Simulation summary

| Crystal | Space group | Case | measured | Theory | E$_{vac}$ − E$_{VBM}$ [eV] |
|---|---|---|---|---|---|
| zirconium disulfide | Pca2$_{1}$ | (100) surface plane, slab thickness = 6.4 Å | ZrS2 (P-3m1): ionisation energy 6.9 eV (single crystal, (001) face, photoemission threshold) | DFT-r2SCAN | 4.58 |